{"formula": "anatase TiO2", "sg": "No. 141", "experiment": "volume = 11.35 Å³/atom (298 K, diffraction)", "xc": "GGA-PBE", "volume [Å³ per atom]": 11.7}
{"formula": "PdPtAu2", "sg": "No. 187", "case": "1/1 SL", "xc": "r²SCAN", "volume [Å³ per atom]": 16.5}
{"formula": "CdHg2STe2", "sg": "No. 156", "xc": "PET-MAD-S 1.6 (machine-learned potential)", "volume [Å³ per atom]": 32.1}
{"formula": "Mn3Cu3Sn2", "sg": "No. 187", "case": "1/1 SL", "xc": "MACE-MPA-0 (machine-learned potential)", "volume [Å³ per atom]": 15.0}
{"formula": "Fe2MnCoB4", "sg": "Pm", "case": "2 + 2 superlattice", "xc": "GGA-PBE", "volume [Å³ per atom]": 8.0}
{"formula": "B1 HfN", "experiment": "volume = 11.53 Å³/atom (diffraction)", "xc": "LDA", "volume [Å³ per atom]": 11.1}
{"formula": "Ti2MoWSe8", "sg": "No. 187", "case": "1/1 SL", "xc": "rev-vdW-DF2", "volume [Å³ per atom]": 21.2}
{"formula": "Pb2TeSe", "sg": "No. 129", "xc": "SevenNet-l3i5 (machine-learned potential)", "volume [Å³ per atom]": 32.8}
{"formula": "rock-salt TiN", "sg": "No. 225", "experiment": "volume = 9.51 Å³/atom (diffraction)", "xc": "GGA-PBEsol", "volume [Å³ per atom]": 9.3}
{"formula": "TiTaWVC2", "sg": "No. 6", "case": "2/2 SL", "xc": "PET-MAD-S 1.6 (machine-learned potential)", "volume [Å³ per atom]": 12.4}
{"formula": "HfTiC2", "sg": "C2/m", "xc": "WC", "volume [Å³ per atom]": 11.2}
{"formula": "AgNiPdSn", "sg": "P3m1", "xc": "LDA", "volume [Å³ per atom]": 17.3}